r2SCAN run on tetragonal AlBe2CuMg4Te20Zn12 (#82) finished: volume = 28.8 Å³/atom
r2SCAN+rVV10 run on orthorhombic Al5As3S3 (#33) finished: volume = 22.6 Å³/atom
r2SCAN+rVV10 run on orthorhombic scandium bismuth telluride Sc4Bi3Te (#65) finished: volume = 26.4 Å³/atom
r2SCAN+rVV10 run on Ga38As33 (P31m) finished: volume = 22.7 Å³/atom
r2SCAN run on orthorhombic platinum aluminum silicide PtAlSi (#64) finished: volume = 15.8 Å³/atom
PBEsol run on trigonal BiC12Ti13 (#156) finished: volume = 10.7 Å³/atom
r2SCAN+rVV10 run on monoclinic cesium vanadium selenide Cs2VSe3 (#12) finished: volume = 36.5 Å³/atom
r2SCAN+D4 run on Ge29Se27 (Cm) finished: volume = 28.1 Å³/atom
r2SCAN+rVV10 run on triclinic In31NbSbSn15Te16 (#1) finished: volume = 35.7 Å³/atom
HSEsol run on rhombohedral Al4CN4Si (#160) finished: volume = 10.2 Å³/atom
r2SCAN run on trigonal Cu6H2NiOs6Ru3Zn2 (#156) finished: volume = 12.0 Å³/atom
r2SCAN run on monoclinic GeO16P4Sn3 (#4) finished: volume = 13.3 Å³/atom
r2SCAN+D4 run on trigonal Bi6STe2 (#164) finished: volume = 33.7 Å³/atom
r2SCAN run on MnSc2Hf2N5 (C2/m) finished: volume = 11.4 Å³/atom
r2SCAN run on hexagonal ThAg35 intermetallic (#187) finished: volume = 17.8 Å³/atom
r2SCAN run on WSi2N4 (P63/mmc) finished: volume = 10.5 Å³/atom
HSE06 run on monoclinic AgAuLiO4Ta (#13) finished: volume = 13.0 Å³/atom
r2SCAN+U run on α-NaFeO2 (R-3m) finished: volume = 10.6 Å³/atom; vs observed: NaFeO2 (Pna21): volume = 13.60 Å³/atom (diffraction)
r2SCAN run on Ac2BiO2 (Cmce) finished: volume = 26.3 Å³/atom
r2SCAN run on NbMoNi3Si (P63mc) finished: volume = 12.5 Å³/atom
r2SCAN run on monoclinic cesium copper protactinium selenide CsCu2PaSe4 (#10) finished: volume = 28.4 Å³/atom
r2SCAN+rVV10 run on rhombohedral tin telluride Sn3Te4 (#166) finished: volume = 31.9 Å³/atom
PBEsol run on orthorhombic scandium titanium oxide ScTi2O4 (#65) finished: volume = 10.4 Å³/atom
r2SCAN run on cubic lead iridium oxide Pb2Ir2O7 (#227) finished: volume = 12.3 Å³/atom
r2SCAN+rVV10 run on trigonal lithium strontium tin telluride Li2Sr2Sn2Te5 (#164) finished: volume = 31.4 Å³/atom
r2SCAN run on monoclinic CsSiTe2 (#12) finished: volume = 42.3 Å³/atom
r2SCAN+U run on Na5TlCo2Hf2V6O24 (C2/c) finished: volume = 12.8 Å³/atom
r2SCAN+rVV10 run on triclinic CCl4CuGaO (#2) finished: volume = 22.7 Å³/atom; vs observed: volume = 24.42 Å³/atom (288 K, diffraction)
r2SCAN run on orthorhombic PdInSn intermetallic (#64) finished: volume = 21.2 Å³/atom
r2SCAN+rVV10 run on 2H-niobium disulfide (#194) finished: volume = 19.6 Å³/atom
r2SCAN+rVV10 run on K4Au2Se (I4/mmm) finished: volume = 32.6 Å³/atom
r2SCAN+U+rVV10 run on MoO3 (P4/ncc) finished: volume = 13.3 Å³/atom; vs observed: MoO3 (Pnma): volume = 12.69 Å³/atom (diffraction)